DFT results

HSEsol run on KCuThS3 (space group Cmcm) finished: computed energy band gap = 3.0 eV [lab value: optical gap 2.95 eV (at an unstated temperature, by optical spectroscopy)]
r²SCAN run on VPdP8 (space group P-31c) finished: computed energy band gap = 0.0 eV
HSE run on SrCrF4 (space group I4/mcm) finished: computed energy band gap = 4.3 eV
DD-r2SCANH with spin-orbit coupling run on RbPaS3 (space group Pm-3m) finished: computed energy band gap = 2.0 eV
DD-r2SCANH with spin-orbit coupling run on YI3 (space group R-3) finished: computed energy band gap = 4.2 eV
r²SCAN run on ZrCu2As2 (space group P-3m1) finished: computed energy band gap = 0.0 eV
HSE run on ordered Ga0.2Al0.8As (space group Cc) finished: computed energy band gap = 2.2 eV
r²SCAN run on LiPt7 (space group Fm-3m) finished: computed energy band gap = 0.0 eV